First-principles data

1. GaBP₂ in P3m1, (0001) in-plane biaxial strain of +3.6%, no out-of-plane cell relaxation: GGA-PBEsol hole mass (harmonic mean over directions) 0.304 m_e, energy relative to the unstrained cell 31.07 meV/atom, mean in-plane stress, positive in tension 8.279 GPa
2. VNbCN in R3m: PW91 calculated band gap 0.00 eV
3. AlB2-type niobium diboride: SevenNet-l3i5 (machine-learned potential) volume 9.4 Å³/atom
4. Re₃Os in Pm3̄n: r2SCAN meta-GGA volume 14.7 Å³/atom
5. ScAuGe in P6₃mc, biaxial ε_∥ = -1.5%, (0001) plane: GGA-PBEsol (remark: doubtful) density of states within about 0.2 eV of the Fermi level 0.181 states/eV per atom
6. Na2Zn in I4/mcm: GGA-PBEsol bulk modulus 18 GPa
7. WTaC₂ in Imm2: r2SCAN meta-GGA formation energy -0.26 eV/atom
8. TiTaC2 in P4/mmm: GGA-PBEsol density of states within about 0.2 eV of the Fermi level 0.293 states/eV per atom, mean Fermi velocity 7.019 10⁵ m/s, shear modulus (Hill average) 229.7 GPa, Young's modulus (Hill average) 552.1 GPa, elastic constant C11 603.8 GPa, elastic constant C12 204.4 GPa
9. C15 LaIr₂: GGA-PBEsol (remark: without LO-TO splitting) highest zone-center phonon frequency 202 cm-1
10. La₄Sb₃P in Pm3̄m: GGA-PBEsol density 6.189 g/cm³, mean distance to the nearest neighbour 3.172 Å, lattice constant a 6.345 Å, mean distance from P to its 6 nearest neighbours 3.172 Å, mean distance from Sb to its 6 nearest neighbours 3.172 Å
11. zinc-blende ZnS in F-43m: GW (G0W0@PBEsol) calculated band gap 3.35 eV; vs expt.: band gap = 3.7 eV (zinc blende)
12. rock-salt LaSb in Fm-3m: DFT-LDA volume 32.7 Å³/atom; vs expt.: volume = 34.17 Å³/atom (diffraction)
13. B2 NiAl in Pm-3m: GGA-PBEsol highest zone-centre vibration of the computed cell 343.5 cm⁻¹, Poisson's ratio (Hill average) 0.301, longitudinal speed of sound in a polycrystal 6.780 km/s, transverse speed of sound in a polycrystal 3.615 km/s, elastic Debye temperature 529.1 K; vs expt.: Poisson's ratio = 0.318 (ultrasonic pulse-echo)
14. TiCoCu₂ in P4mm: MACE-MPA-0 (machine-learned potential) lowest optical phonon at the zone centre (negative if imaginary) 140.7 cm⁻¹
15. A15 V3Ir in Pm-3n: GGA-PBEsol shear modulus (Hill average) 132.0 GPa, Young's modulus (Hill average) 338.8 GPa, elastic constant C11 486.5 GPa, elastic constant C12 148.1 GPa, elastic constant C44 111.7 GPa, Poisson's ratio (Hill average) 0.284
16. ZnCdO₂ in P4/mmm: GGA-PBE volume 12.0 Å³/atom
17. CaAl2Si2-type BaCd2As2 in P-3m1: PET-OMAD-S (machine-learned potential) volume 26.8 Å³/atom
18. Mo₂SiP in P6̄m2: GGA-PBEsol resistivity times mean free path, ρλ (mean over directions) 13.09 10⁻¹⁶ Ω m², resistivity times mean free path, ρλ (in the basal plane) 12.86 10⁻¹⁶ Ω m², resistivity times mean free path, ρλ (along c) 13.56 10⁻¹⁶ Ω m², Poisson's ratio (Hill average) 0.256, longitudinal speed of sound in a polycrystal 7.412 km/s, transverse speed of sound in a polycrystal 4.245 km/s
19. PtAu in P4/mmm: optB88-vdW (remark: doubtful: it includes the strain energy of another functional's geometry) energy of mixing from Pt and Au in the Fm-3m structure 74.82 meV/atom
20. Zn2SSe in P3m1: HSE03 calculated band gap 2.52 eV
21. potassium lanthanum sulfide in R3̄m, biaxial ε_∥ = +1.5%, (0001) plane: DFT-LDA calculated band gap 2.54 eV; vs expt.: KLaS2 (R-3m): band gap = 3.82 eV (doped, band edge in photoluminescence excitation)
22. VTiC in R3m, cell parameters taken from ZrTiC: GGA-PBEsol resistivity times mean free path, ρλ (in the basal plane) 9.293 10⁻¹⁶ Ω m², resistivity times mean free path, ρλ (along c) 9.669 10⁻¹⁶ Ω m²
23. β′-AuZn: MACE-MPA-0 (machine-learned potential) volume 16.2 Å³/atom; vs expt.: volume = 15.58 Å³/atom (diffraction)
24. LaCuSb₂ in P4/nmm: GGA-PBEsol calculated band gap 0.00 eV; vs expt.: band gap = 0 eV (a metal, no gap)
25. Zn₂SeTe in P4̄m2: GGA-PBEsol lattice constant a 4.147 Å, lattice constant c 5.840 Å, density 5.576 g/cm³, mean distance to the nearest neighbour 2.507 Å, shortest distance from Zn to its first shell of neighbours 2.476 Å, longest distance from Zn to its first shell of neighbours 2.599 Å
26. NiRu₂Al₃ in P3̄m1: PET-OMAD-S (machine-learned potential) bulk modulus 192 GPa
27. L12 ZrIr3 in Pm-3m: r2SCAN meta-GGA density of states within about 0.2 eV of the Fermi level 0.644 states/eV per atom, mean Fermi velocity 5.386 10⁵ m/s
28. BaSn in Cmcm: PET-OMAD-S (machine-learned potential) formation energy -0.73 eV/atom
29. TiCu in P4/mmm, on the lattice of TiGa: GGA-PBEsol resistivity times mean free path, ρλ (in the basal plane) 4.963 10⁻¹⁶ Ω m², resistivity times mean free path, ρλ (along c) 7.677 10⁻¹⁶ Ω m²
30. CsYTe₂ in R3̄m: PET-OMAD-S (machine-learned potential) bulk modulus 28 GPa
31. AgCuTi in P3m1: r2SCAN meta-GGA elastic constant C13 95.27 GPa, elastic constant C33 191.8 GPa, elastic constant C44 38.38 GPa, Drude plasma energy (mean over directions) 4.580 eV, Drude plasma energy (in the basal plane) 5.140 eV, Drude plasma energy (along c) 3.176 eV
32. Ge3Si in P3m1, -4.5% biaxial strain in the (0001) plane: GGA-PBEsol shear modulus (Hill average) 49.85 GPa, Young's modulus (Hill average) 128.5 GPa, elastic constant C11 182.7 GPa, elastic constant C12 74.54 GPa, elastic constant C13 50.13 GPa, elastic constant C33 198.2 GPa